Simulation summary

According to GGA-PBEsol, trigonal intermetallic IrAgCuAl₅ (space group No. 156) has a density of states N(E) averaged over approximately EF ± 0.2 eV of 0.336 states/eV per atom.
At the PET-MAD-S 1.6 (machine-learned potential) level, wurtzite aluminum arsenide (uniaxial strain ∥ [0001]: -1%) shows an average volume per atom of 22.8 Å³/atom. In the lab, unstrained AlAs (F-43m) shows a volume of 22.67 Å³/atom (diffraction).
According to MACE-MPA-0 (machine-learned potential), Zr2Ni4GaSb (space group P-3m1) has a Hill-averaged shear modulus GH of 72.10 GPa, an aggregate Young's modulus Y (VRH) of 187.4 GPa, a c11 of 257.2 GPa, a c12 of 126.1 GPa, a c13 of 95.83 GPa and a c33 of 254.9 GPa.
According to PET-OMat-S (machine-learned potential), Hf6AlGaN (space group F-43m) has an average volume per atom of 18.6 Å³/atom.
At the HSE06 hybrid DFT level, tetragonal cesium rubidium manganese oxide CsRb₂MnO₄ (space group No. 82) shows a theoretical electronic band gap of 3.48 eV.
At the r2SCAN meta-GGA level, tetragonal mercury lead selenide HgPbSe₂ (space group No. 115) shows an average volume per atom of 34.4 Å³/atom.
At the GGA-PBEsol level, tetragonal manganese palladium silicide MnPd₅Si (space group No. 123) (+3.6% (001) biaxial strain) shows an a-axis lattice constant of 4.032 Å, a c of 6.485 Å, a volumetric mass density of 9.689 g/cm³, an average nearest-neighbor distance of 2.530 Å, a smallest first-neighbour distance of silicon of 2.446 Å and a first-shell Si bond distance (max.) of 2.446 Å.
At the WC level, trigonal ytterbium silver phosphide YbAg₂P₂ (space group No. 164) (using the YbZn₂P₂ cell parameters) shows a density of states N(E) averaged over approximately EF ± 0.2 eV of 0.843 states/eV per atom.
According to MACE-MPA-0 (machine-learned potential), monoclinic lanthanum manganese aluminum carbide La₂Mn₂Al₂C (space group No. 12) has an average volume per atom of 19.6 Å³/atom.
According to r2SCAN+rVV10, cubic strontium manganese oxide Sr₃MnO (space group No. 221) (remark: doubtful) has a spin polarisation in the vicinity of the Fermi level of 43.95 %.
At the HSE06 hybrid DFT level, trigonal Cd₃S₃TeZn (space group No. 156) (P = 3 GPa) shows an average volume per atom of 25.0 Å³/atom.
At the MACE-MPA-0 (machine-learned potential) level, Sc3GaO (space group Pmmm) shows an energy relative to the Pm3̄m phase of 105.8 meV/atom.